Simulation summary

1. Sn2Ge3Si3 (P3m1), Bi substituting for Sn (next to 1 Ge and 3 Si), 1 in 8: GGA-PBEsol lattice constant a 4.119 Å, lattice constant c 13.46 Å, mean distance from the doped site to its 4 nearest neighbours 2.684 Å, change in volume per atom 1.130 %
2. delafossite CuInO2 (R-3m, no. 166), nitrogen-for-oxygen substitution, 1/14 substitution: GGA-PBEsol lattice constant a 3.295 Å, lattice constant c 17.32 Å, mean distance from the doped site to its nearest neighbour 1.787 Å, change in volume per atom 0.302 %
3. ThCoSn (P-62m, no. 189), aluminum-for-tin substitution, 1/9 substitution: r²SCAN lattice constant a 7.335 Å, lattice constant c 4.028 Å, mean distance from the doped site to its 12 nearest neighbours 3.017 Å, change in volume per atom -1.059 %
4. InAl2 (P-3m1, no. 164): GGA-PBE lattice constant a 3.052 Å, lattice constant c 7.544 Å, density 4.606 g/cm³, mean distance to the nearest neighbour 2.926 Å, shortest distance between two atoms 2.863 Å
5. HfB2 (Cmmm): GGA-PBEsol lattice constant a 3.129 Å, lattice constant b 5.422 Å, lattice constant c 3.456 Å, density 11.33 g/cm³, mean distance to the nearest neighbour 2.038 Å, mean distance from Hf to its 12 nearest neighbours 2.500 Å; vs measured: HfB2 (hexagonal, P6/mmm): density = 11.2 g/cm³ (theoretical density)
6. PdSeS (P2_1/c, no. 14): rev-vdW-DF2 lattice constant a 5.655 Å, lattice constant b 5.750 Å, lattice constant c 7.457 Å
7. SnSi2Ge3 (P3m1, no. 156), antimony-for-germanium substitution (site 1 of 3), 1/12 substitution: GGA-PBEsol lattice constant a 4.090 Å, lattice constant c 10.01 Å, mean distance from the doped site to its 4 nearest neighbours 2.644 Å, change in volume per atom 2.050 %
8. HfSnS2Se2 (Pm, no. 6): PBE+D3(BJ) lattice constant a 5.976 Å, lattice constant b 3.669 Å, lattice constant c 6.543 Å, density 6.012 g/cm³, mean distance to the nearest neighbour 2.582 Å, β of the conventional cell 90.89 °
9. In6As5Sb (Pm, no. 6): r²SCAN lattice constant a 7.577 Å, lattice constant b 4.373 Å, lattice constant c 10.72 Å
10. Al3P2As (P3m1), Ge substituting for Al (next to 4 P), 1 in 12: GGA-PBEsol lattice constant a 3.925 Å, lattice constant c 9.553 Å, mean distance from the doped site to its 4 nearest neighbours 2.402 Å, change in volume per atom -0.100 %
11. Si2GeSn (P-4m2, no. 115), biaxially strained by +2.4% in the (001) plane: LDA lattice constant a 4.144 Å, lattice constant c 5.618 Å
12. TaW (Cmmm): GGA-PBEsol lattice constant a 3.206 Å, lattice constant b 4.573 Å, lattice constant c 4.508 Å, density 18.33 g/cm³, mean distance to the nearest neighbour 2.766 Å, shortest distance between two atoms 2.766 Å
13. alpha2-Ti3Ga: r²SCAN lattice constant a 5.688 Å, lattice constant c 4.614 Å; vs measured: a = 5.742, c = 4.635 Å (diffraction)
14. Ti2TaNi6Pt3 (Pmm2, no. 25), copper-for-nickel substitution (site 6 of 6), 16.7% Cu substitution: LDA lattice constant a 3.730 Å, lattice constant b 3.710 Å, lattice constant c 10.92 Å, mean distance from the doped site to its 12 nearest neighbours 2.630 Å, change in volume per atom 1.135 %
15. MgYAg (P31m, no. 157), zirconium-for-yttrium substitution, 1/9 substitution: r²SCAN lattice constant a 7.607 Å, lattice constant c 4.146 Å, mean distance from the doped site to its 11 nearest neighbours 3.197 Å, change in volume per atom -1.617 %
16. Ge3SiO8 (Cmmm, no. 65): GGA-PBE lattice constant a 6.248 Å, lattice constant b 6.269 Å, lattice constant c 5.723 Å
17. Ir2Cl3Br3 (Pm, no. 6): PBE+D3(BJ) lattice constant a 6.208 Å, lattice constant b 6.336 Å, lattice constant c 10.72 Å
18. TaNbC2 (R-3m, no. 166): r²SCAN lattice constant a 3.162 Å, lattice constant c 15.50 Å
19. MgV2O6 (C2/m): GGA-PBE lattice constant a 10.12 Å, lattice constant b 3.472 Å, lattice constant c 7.092 Å, density 2.980 g/cm³, mean distance to the nearest neighbour 1.748 Å, β of the conventional cell 96.41 °
20. TaV2W3 (Cmmm, no. 65): LDA lattice constant a 3.101 Å, lattice constant b 4.449 Å, lattice constant c 12.88 Å, density 15.59 g/cm³, mean distance to the nearest neighbour 2.606 Å, shortest distance between two atoms 2.585 Å
21. GaP, slab cut parallel to the (110) plane, film thickness ~8 Å: GGA-PBEsol lattice constant a 3.845 Å, lattice constant b 5.437 Å, mean distance to the nearest neighbour 2.330 Å, height between the outermost atoms 6.210 Å
22. Fe2As (P4/nmm, no. 129): r²SCAN lattice constant a 3.804 Å, lattice constant c 5.800 Å; vs measured: a = 3.634, c = 5.985 Å (Cu2Sb type)
23. AlGaMgO4 (R3m, no. 160), nitrogen-for-oxygen substitution (next to 1 Ga and 3 Mg), 25% N substitution: GGA-PBE lattice constant a 3.145 Å, lattice constant c 26.95 Å, mean distance from the doped site to its 4 nearest neighbours 2.051 Å, change in volume per atom 3.395 %
24. Cu3Au-type Pt3In, cadmium-for-indium substitution, 1/8 substitution: GGA-PBEsol lattice constant a 3.987 Å, mean distance from the doped site to its 12 nearest neighbours 2.825 Å, change in volume per atom -0.096 %
25. Ti2InN3 (P-3m1), S substituting for N (next to 3 In and 3 Ti), 1 in 12: GGA-PBEsol lattice constant a 3.108 Å, lattice constant c 7.822 Å, mean distance from the doped site to its 6 nearest neighbours 2.425 Å, change in volume per atom 4.745 %
26. TiSiC2 (P3m1, no. 156), aluminum-for-titanium substitution, 1/9 substitution: GGA-PBEsol lattice constant a 3.208 Å, lattice constant c 5.164 Å, mean distance from the doped site to its 4 nearest neighbours 1.994 Å, change in volume per atom 0.078 %
27. CdTeMoO6 (P-42_1m, no. 113), aluminum-for-cadmium substitution, 1/4 substitution: PBE+D3(BJ) lattice constant a 5.232 Å, lattice constant c 8.935 Å, mean distance from the doped site to its 4 nearest neighbours 1.840 Å, change in volume per atom -3.983 %
28. Zn2SSe (Pmn2_1, no. 31): GGA-PBEsol lattice constant a 3.876 Å, lattice constant b 6.725 Å, lattice constant c 6.364 Å
29. antiperovskite Ca3NSb, selenium-for-antimony substitution, 1/7 substitution: GGA-PBEsol lattice constant a 4.797 Å, mean distance from the doped site to its 12 nearest neighbours 3.411 Å, change in volume per atom -0.822 %
30. Si4CGe3 (Amm2, no. 38): GGA-PBEsol lattice constant a 3.692 Å, lattice constant b 7.542 Å, lattice constant c 10.59 Å
31. LaTi2TaO8 (I-4m2, no. 119), gallium-for-titanium substitution (site 1 of 2), 1/6 substitution: GGA-PBE lattice constant a 7.055 Å, lattice constant c 6.441 Å, mean distance from the doped site to its 4 nearest neighbours 1.883 Å, change in volume per atom -0.316 %
32. β-Si3N4, oxygen-for-nitrogen substitution (site 1 of 2), 1/16 substitution: GGA-PBEsol lattice constant a 7.580 Å, lattice constant c 2.967 Å, mean distance from the doped site to its 3 nearest neighbours 1.803 Å, change in volume per atom 0.663 %